Computed values

gamma′-divanadium pentoxide [Pnma]; HSE06 hybrid DFT; theoretical E_g 3.01 eV [experiment: V2O5 (Pmmn): band gap 2.4 eV]
CaV3O8 [C2/m]; HSE06 hybrid DFT; theoretical E_g 2.45 eV
NbO₁₆Sc₂Si₄Ta [P4̄m2]; HSE06 hybrid DFT; theoretical E_g 4.50 eV
Cs₆Ga₄PtS₁₀ [C2/m]; HSE06 hybrid DFT; theoretical E_g 3.21 eV
K2NiF4-type barium orthoplumbate; HSE06 hybrid DFT; theoretical E_g 2.43 eV [experiment: optical gap 1.45 eV (from a Tauc plot, at an unstated temperature, by diffuse reflectance, on a powder)]
Hf10Ga3Pb2C6 [P-6m2]; r2SCAN meta-GGA; theoretical E_g 0.00 eV
F₅GaV [C2/c]; r2SCAN+U; theoretical E_g 2.17 eV
HgGa2O4 [Fd-3m]; HSE06 hybrid DFT; theoretical E_g 2.16 eV
AlAuSi [F4̄3m]; r2SCAN meta-GGA; theoretical E_g 0.00 eV
B₃C₃Y [Pm3̄n]; HSE06 hybrid DFT; theoretical E_g 1.04 eV
Bi₁₁La₁₆RuTe₄ [I4/mmm]; r2SCAN+rVV10; theoretical E_g 0.00 eV
YZrF7 [P21]; HSE06 hybrid DFT; theoretical E_g 8.42 eV